Calculated properties

Q: What does DFT (PBE) give for AlNbW2 in No. 225?
A: The computed band-gap energy is 0.00 eV.

Task: estimate the LAK result for Sc2YGa2N5 in R3m.
Answer: conduction-band effective mass 0.47 m_0

Task: estimate the DFT (PBEsol) result for CoGe2Pt2 in No. 38 (under 2.5 GPa pressure).
Answer: mean atomic volume 14.7 Å³ per atom

Task: estimate the PET-MAD-S 1.6 (machine-learned potential) result for KO3Ta in No. 221.
Answer: Voigt–Reuss–Hill shear modulus 117.5 GPa, isotropic Young's modulus in the Voigt–Reuss–Hill (VRH) scheme 290.1 GPa, Voigt-Reuss-Hill Poisson ratio ν_VRH 0.234, polycrystalline longitudinal elastic wave velocity vl 6.960 km/s, transverse elastic wave velocity in the polycrystal 4.102 km/s and Debye temperature (elastic) 579.4 K
In experiments on it, the shear modulus is 124 GPa, the Young's modulus is 316 GPa, the Poisson's ratio is 0.27 and the Debye temperature is 594 K (cubic perovskite, from elastic constants, low-temperature limit).

Q: What does MACE-MPA-0 (machine-learned potential) give for tetragonal LaC2 in I4/mmm (+1.6% uniaxial strain along [001])?
A: The mean atomic volume is 17.4 Å³ per atom.
When unstrained LaC2 (I4/mmm) is measured, the volume is 16.95 Å³/atom (diffraction).

Task: estimate the PW91 result for K4AgCl5 in Immm.
Answer: conduction-band effective mass 0.56 m_0

Q: What does SevenNet-0 (machine-learned potential) give for BaSrHf2O6 in I-42m?
A: The softest optical mode frequency at q = 0 (negative if unstable) is -27.53 cm^-1.

Q: What does PBE0@PBE give for AuTeI in P21/c?
A: The computed minimum vertical band gap is 2.078 eV.
When it is measured, the optical gap is 0.9 eV (approximate value, spectral reflectance).

Q: What does DFT (PBE) give for Al5Co in No. 10 (+2% biaxial strain parallel to (001))?
A: The length of lattice vector a is 4.855 Å, the b is 2.895 Å, the c is 6.415 Å, the ρ is 3.570 g/cm^3, the mean distance to the closest neighbouring atom is 2.601 Å and the minimum first-shell coordination distance d_min of Co is 2.551 Å.

Task: estimate the PW91 result for bcc Ta.
Answer: mean atomic volume 18.3 Å³ per atom
As measured, it has a volume of 18.06 Å³/atom (diffraction).

Task: estimate the DFT-LDA result for MoS2Se2Sn in No. 187 (+1% biaxial strain parallel to (0001)).
Answer: total energy per atom referenced to zero strain 2.622 meV per atom and ⟨σ∥⟩ (tension positive) 2.129 GPa

Q: What does MACE-MPA-0 (machine-learned potential) give for CoGe2Mn2Ni in No. 187 (remark: without LO-TO splitting)?
A: The ω_max(Γ) is 272 cm^-1.

Task: estimate the PBEsol+D3 result for Mg3Zn5O8 in Pm (+0.75% shear strain between [001] and [010]) (remark: doubtful: the differences between the cells may be largely numerical noise or rounding).
Answer: directionally averaged hole effective mass (harmonic mean) 0.758 m_0

Q: What does DFT (PBEsol) give for O6Si2Ti in No. 5 ((001) biaxial strain, ε∥ = +1.6%, ε⊥ = 0)?
A: The computed band-gap energy is 4.20 eV.

Task: estimate the PBEsol+D3(BJ) result for cubic InP in No. 216.
Answer: mean atomic volume 24.7 Å³ per atom
In the lab, InP (F-43m) shows a volume of 25.41 Å³/atom (diffraction).

Task: estimate the MACE-MPA-0 (machine-learned potential) result for Cd2S3SeZn2 in No. 156 ((0001) biaxial strain, ε∥ = +1.5%, ε⊥ = 0) (remark: without LO-TO splitting).
Answer: ω_max(Γ) 294 cm^-1

Q: What does DFT (PBEsol) give for HgIPZn in No. 25 ((001) biaxial strain, ε∥ = +2%, ε⊥ = 0)?
A: The conduction-band effective mass is 0.15 m_0.

Q: What does GW (G0W0 from PBE) give for Ge2SSe in P21/m?
A: The computed band-gap energy is 1.23 eV.
In the lab, Ge2SSe (alloy, Pnma) shows a band gap of 1.38 eV (polarised absorption and photoreflectance).

Q: What does MS2 give for CPbSiSn in No. 156?
A: The average DOS within approximately ±0.2 eV of the Fermi level is 0.303 states/eV per atom and the average Fermi velocity is 8.030 10⁵ m/s.

Q: What does DFT (PBEsol) give for FeNi2 in Cmcm?
A: The mean atomic volume is 10.6 Å³ per atom.

Q: What does PBE+D3(BJ) give for TiSnS4 in P2/m?
A: The mean atomic volume is 20.5 Å³ per atom.

Q: What does DFT (PBEsol) give for rutile VO2 in P42/mnm (+2% uniaxial strain along [100])?
A: The average DOS within approximately ±0.2 eV of the Fermi level is 0.510 states/eV per atom, the spin polarization near EF is 81.69 %, the largest local magnetic moment (spin contribution) is 0.799 μ_B, the total energy per atom referenced to zero strain is 1.811 meV per atom and the uniaxial tensile stress (negative in compression) is 3.134 GPa.

Q: What does HSE06@PBE give for 2H-SSeW (-2% biaxial strain parallel to (0001))?
A: The computed band-gap energy is 1.27 eV.
Measurements on SSeW (P3m1) find an optical gap of 1.84 eV (film, 1 layer, photoluminescence band centre).

Q: What does DFT (PBE) give for Au2CuMn3Sn2 in No. 38?
A: The average DOS within approximately ±0.2 eV of the Fermi level is 0.743 states/eV per atom, the spin polarization near EF is -38.28 % and the largest local magnetic moment (spin contribution) is 3.366 μ_B.